Compound, Space group, Theory, E_form [eV per atom], lab value
triclinic NH4AgMoSe4, P1, r2SCAN+rVV10, -0.35, -
orthorhombic NiPt3, Imm2, r²SCAN, -0.03, -
monoclinic BaMnVF7, C2/c, r2SCAN+U, -3.42, -
HoCuAl, P-62m, r²SCAN, -0.51, -
tetragonal MgAu5Bi, P4/mmm, r²SCAN, -0.18, -
tetragonal NbPtGa2, P4/mmm, r²SCAN, -0.50, -
hexagonal BaFeO3, P6_3/mmc, r2SCAN+U, -2.18, -
KHf2(AsO4)3, R-3c, r²SCAN, -2.31, -
CrRhIr2, Amm2, r²SCAN, -0.18, -
orthorhombic Ca3OsN3, Cmcm, r²SCAN, -0.88, -
rhombohedral Tl2Cu3NpF12, R-3m, r2SCAN+U+rVV10, -2.42, -
orthorhombic ErIrGe2, Immm, r²SCAN, -0.86, -
trigonal Zr2Ni3AgAl2, P3m1, r²SCAN, -0.50, -
B2 YMg, -, r²SCAN, -0.11, "formation enthalpy -25.2 kJ/mol, or -0.1306 eV/atom (powder)"
monoclinic K2(SH)(SeH), Pm, r²SCAN, -0.86, -
triclinic Rb2SbCl3F2, P-1, r2SCAN+rVV10, -2.22, -